## LiBiO2 (Cc)
r2SCAN+rVV10 results
atomic volume: 13.9 Å^3/atom
measured: LiBiO2 (Ibam): volume 14.51 Å³/atom (diffraction)